Simulation summary

According to HSE06, Hg2Zn2STe2Se (space group Pm) has a conduction-band effective mass of 0.08 m_e.

According to DD-r2SCANH, Hf₃TiO₈ (space group P-43m) has a calculated minimum direct band gap of 5.855 eV.

According to HSE06, MgCrCl₆ (space group R-3) (remark: doubtful: the run may have ended in a false, metastable or unconverged electronic or spin state) has a calculated E_gap of 0.0 eV.

At the MACE-MPA-0 (machine-learned potential) level, γ-trisilicon tetranitride (space group Fd-3m) ((111) plane strained biaxially by +3%, remaining dimensions unchanged) (remark: without LO-TO splitting) shows a top zone-centre optical mode of 869 cm^-1. In the lab, unstrained Si3N4 (P63/m) shows a highest zone-centre phonon of 1047 cm⁻¹ (Raman).

According to r2SCAN+D3(BJ), berndtite (stannic sulfide) (space group P-3m1) (+0.8% biaxial strain parallel to (10-10)) has an energy difference ΔE with respect to the unstrained lattice of 0.756 meV per atom and a mean in-plane stress (negative in compression) of 0.645 GPa.

According to PET-MAD-S 1.6 (machine-learned potential), Sc₂MgZn (space group P4/mmm) has a GH of 36.44 GPa, an isotropic Young's modulus in the Voigt–Reuss–Hill (VRH) scheme of 91.16 GPa, a C11 of 93.66 GPa, a C12 of 46.98 GPa, a C13 of 48.33 GPa and a C33 of 76.80 GPa.

At the r2SCAN level, ScInTe₂ (space group C2/m) shows an a-axis lattice constant of 7.329 angstrom, a unit-cell edge length b of 4.232 angstrom, a c lattice constant of 8.327 angstrom, a density of 5.581 g/cc, an average nearest-neighbor distance ⟨dNN⟩ of 3.059 angstrom and an average distance from In to its 6 nearest neighbors of 3.365 angstrom.

At the r2SCAN level, yttrium oxytelluride (space group I4/mmm) (P = 2.5 GPa) (remark: without LO-TO splitting) shows a top zone-centre optical mode of 531 cm^-1.

At the MVS level, Bi₂STeSe (space group P2/m) shows a conduction-band effective mass of 0.19 m_e.

According to CHGNet 0.3.0 (machine-learned potential), fluorite-type cobalt disilicide (+1% biaxial strain parallel to (111)) has an energy difference ΔE with respect to the unstrained lattice of 0.952 meV per atom and a mean in-plane stress (negative in compression) of 1.036 GPa.

According to PBEsol, Sc₂YAl₂N₅ (space group R3m) (+1.5% biaxial strain parallel to (0001)) has a V/N of 11 Å3/atom.

According to SevenNet-0 (machine-learned potential), CeAg₂Cd (space group Fm-3m) has a lowest optical-branch frequency at the BZ center (negative for an imaginary mode) of 69.42 cm^-1.